At the HSE06 hybrid DFT level, ordered Zr0.5Ti0.5N (P63/mmc) shows a net magnetic moment μ of 0.00 μB per atom.
At the optB86b-vdW level, Hf2MoTe2 (I4/mmm) shows a calculated density of 10.20 g/cm³, a formation energy ΔE_cp relative to the most competing phases of 35 meV/atom and an electronic DOS g(E_F) of 0.50 per eV per atom.
At the r2SCAN meta-GGA level, Cs7NbBi4 (Pmn21) shows a formation energy per atom of -0.45 eV/atom.
According to r2SCAN+U, Gd2CuTiO6 (P-1) has a max. atomic moment of 6.86 μB, a magnetization of 0.00 T and an energy gain of the FM state over the most stable alternative spin configuration of -4.1 meV per magnetic atom.
At the r2SCAN+U level, Rb4Cu2HgO4 (C2/m) shows a formation energy per atom of -1.12 eV/atom.
Experiment gives Ag3PS4 (Pmn21) an optical gap of 2.43 eV (at room temperature, by diffuse reflectance). According to r2SCAN+rVV10, silver thiophosphate (Pmn21) has a theoretical min. direct gap of 1.62 eV.
According to r2SCAN+rVV10, the (001) facet of Ge3P7Se3 (P21) has an E_surf of 0.21 J/m2.
At the a symmetry test for piezoelectricity level, KTaO3 (Pm-3m) shows a highest thin-film figure of merit for energy harvesting (e31,f²/ε) of 0.0 GPa, a hydrostatic piezoelectric charge coefficient of 0.0 pC/N, a max. piezoelectric shear coefficient d_shear of 0.0 pC/N and a highest piezoelectric coupling k² for thickness-shear vibration of 0.0 %.